DFT results

Crystal	Space group	Case	measured	Functional	Remark	Result
Cs$_{2}$SiH$_{6}$	Fm$\bar{3}$m, no. 225	-	-	TASK	-	harmonic average of the effective mass of holes over crystal directions 2.444 m_e
CdAgNaGeSe$_{4}$	I$\bar{4}$, no. 82	uniaxially strained by +0.5% along [100]	-	evGW@r²SCAN	-	calculated bandgap energy 2.21 eV
Hg$_{5}$S$_{4}$Te	P3m1, no. 156	-	-	MACE-MPA-0 (machine-learned potential)	-	frequency of the lowest Γ-point optical mode (negative values denote imaginary frequencies) 10.94 1/cm
Hf-Fe-Co-Al compound Hf$_{2}$FeCoAl$_{8}$	I4/mmm, no. 139	-	-	GGA-PBEsol	-	net magnetic moment μ 0.08 Bohr magnetons per atom
Ba-Pt-Ag compound BaPt$_{3}$Ag$_{2}$	P6/mmm, no. 191	-	-	MACE-MPA-0 (machine-learned potential)	-	frequency of the lowest Γ-point optical mode (negative values denote imaginary frequencies) 55.52 1/cm
MgCdHg$_{3}$S$_{5}$ (magnesium cadmium mercury sulfide)	R3m, no. 160	(10$\bar{1}$0) biaxial strain, ε = -4.5%	-	r²SCAN	-	perpendicular strain ε$_{⊥}$ along the (10$\bar{1}$0) normal 5.175 %
ZrTi$_{2}$CuN (zirconium titanium copper nitride)	P4/mmm, no. 123	-	-	r²SCAN	-	density of states within about 0.4 eV of the Fermi energy 0.700 states/eV per atom; maximum phonon frequency at Γ (simulation cell) 673.8 1/cm
HfTaNi4Si4	Cmmm	at 10 GPa	-	GGA-PBEsol	-	density of states within about 0.2 eV of the Fermi energy 0.541 states/eV per atom
ZnCdN$_{12}$ (zinc cadmium nitride)	P1, no. 1	-	-	PET-MAD-S 1.6 (machine-learned potential)	doubtful: the cell and its end members may not have kept one structure	energy relative to the composition-weighted average of ZnN$_{6}$ and CdN$_{6}$ in their C2 forms 4.964 meV per atom
NiV2Te4	C2/m	-	-	MACE-MPA-0 (machine-learned potential)	without LO-TO splitting	highest-frequency Γ mode without LO–TO splitting 218 1/cm
MgAl$_{2}$SnO$_{6}$ (magnesium aluminum tin oxide)	R3, no. 146	(0001) biaxial strain, ε = +1.5%	-	PBE0-1/3	-	calculated E$_{g}$^dir 6.559 eV
low cristobalite (SiO$_{2}$)	-	(001) biaxial strain, ε = +0.5%	unstrained SiO2 (P41212): volume 14.36 Å³/atom (301 K, diffraction)	r²SCAN	-	mean atomic volume 14.6 Å3/atom
CsHO	Cmc21	-	-	GGA-PBEsol	doubtful: it relaxed to a cell whose proportions differ from the given one's by over 8%	maximum phonon frequency at Γ (simulation cell) 3314 1/cm
CuLi$_{4}$AsBrCl	Imm2, no. 44	-	-	LDA	-	harmonic average of the effective mass of holes over crystal directions 0.842 m_e
Cs2Ag2SeTe	P4mm	-	-	vdW-DF	-	frequency of the lowest Γ-point optical mode (negative values denote imaginary frequencies) 34.19 1/cm
Ba3In4O9	R3	-	-	MACE-MPA-0+D3(BJ) (machine-learned potential)	-	VRH shear modulus G 45.94 GPa; E$_{Hill}$ 120.7 GPa; elastic constant C$_{11}$ 191.1 GPa; elastic constant C$_{12}$ 85.73 GPa; elastic constant C$_{13}$ 53.06 GPa; elastic constant C$_{33}$ 208.1 GPa
Fe-Al compound FeAl	Imma, no. 74	-	-	HSE	doubtful: it relaxed to a cell whose proportions differ from the given one's by over 8%	net magnetic moment μ 1.26 Bohr magnetons per atom
InAl$_{4}$N$_{5}$ (indium aluminum nitride)	I$\bar{4}$, no. 82	-	-	GGA-PBEsol	-	VRH shear modulus G 103.1 GPa; E$_{Hill}$ 261.2 GPa; elastic constant C$_{11}$ 297.1 GPa; elastic constant C$_{12}$ 113.7 GPa; elastic constant C$_{13}$ 148.6 GPa
K$_{2}$CaMgAs$_{2}$ (potassium calcium magnesium arsenide)	P$\bar{4}$m2, no. 115	-	-	vdW-DF3-opt1	-	mean atomic volume 28.7 Å3/atom
Ti-Zn compound TiZn	P4/nmm, no. 129	in the unit cell of TiAg	-	HISS	doubtful	average band velocity magnitude at E$_{F}$ 3.547 10⁵ m/s
BaFeZnF$_{6}$ (barium iron zinc fluoride)	P312, no. 149	-	-	MACE-MPA-0 (machine-learned potential)	-	frequency of the lowest Γ-point optical mode (negative values denote imaginary frequencies) 59.68 1/cm
In$_{3}$GaAs$_{3}$Sb	Cm, no. 8	-	-	HSE	-	conduction-band effective mass 0.02 m_e
Ba2ZnGe	Amm2	on the lattice of Ba2SnGe	-	GGA-PBEsol	-	calculated bandgap energy 0.00 eV
La-Pd-Ga-Al compound LaPdGaAl	R3m, no. 160	-	-	TASK	-	density of states within about 0.2 eV of the Fermi energy 0.515 states/eV per atom; average band velocity magnitude at E$_{F}$ 4.853 10⁵ m/s